DFT (r2SCAN) run on SrCuSe2 (Cmcm), on the lattice of SrCuS2 finished: average distance from each atom to its closest neighbor = 2.438 Å, mean first-shell distance at the Se site = 2.306 Å
PBEsol+D3 run on trigonal Au2In2Sb (P-3m1, No. 164), (0001) biaxial strain, ε = +1% (remark: doubtful) finished: average DOS within approximately ±0.2 eV of the Fermi level = 0.397 states/eV per atom
r2SCANh run on tetragonal Ca2HfGeO6 (I4/m, No. 87) finished: calculated minimum direct energy gap = 5.966 eV, 50th-percentile optical transition energy = 10.68 eV
hybrid DFT (HSE06) run on Ba2VInAl2S8 (P-42m), on the lattice of Sr2VInAl2S8 finished: VRH shear modulus G = 19.12 GPa, Hill-averaged Young's modulus = 50.40 GPa, elastic tensor component C11 = 77.11 GPa, elastic tensor component C12 = 24.83 GPa, elastic tensor component C13 = 26.09 GPa, elastic tensor component C33 = 113.8 GPa
DFT (PBEsol) run on AuIn2 (Fm-3m) finished: average DOS within approximately ±0.2 eV of the Fermi level = 0.350 states/eV per atom, Fermi-surface average of v_F = 11.32 10⁵ m/s, VRH shear modulus G = 22.07 GPa, Hill-averaged Young's modulus = 59.93 GPa, elastic tensor component C11 = 94.84 GPa, elastic tensor component C12 = 57.74 GPa
DFT-LDA run on monoclinic Au5CoCu4Bi2 (Cm, No. 8), constrained to the Ni5CoCu4Bi2 lattice finished: average DOS within approximately ±0.4 eV of the Fermi level = 0.510 states/eV per atom, spin polarization around the Fermi energy = -29.04 %, largest local spin magnetic moment μ_spin = 0.676 Bohr magnetons
r2SCAN+D3(BJ) run on cubic magnesium telluride (Fm-3m, No. 225) finished: mean atomic volume = 25.7 Å³/atom; vs measured: MgTe (P63mc): volume = 33.00 Å³/atom (diffraction)
GW (G0W0 from HSE06) run on trigonal ordered CsLaTe0.5Se1.5 (P3m1, No. 156), +3% biaxial strain parallel to (11-20), zero out-of-plane strain finished: calculated band gap E_g = 2.90 eV
DFT (r2SCAN) run on TaIr (Cmcm) finished: calculated band gap E_g = 0.00 eV
DFT (PBEsol) run on tetragonal BaLiSeF (P4/nmm, No. 129) finished: bulk modulus K = 45 GPa
DFT (PBEsol) run on tetragonal Rh2CoAs (I4/mmm, No. 139) finished: magnetization M = 0.51 Bohr magnetons per atom
hybrid DFT (HSE06) run on trigonal SrRh2S6 (P-31m, No. 162) finished: calculated band gap E_g = 0.00 eV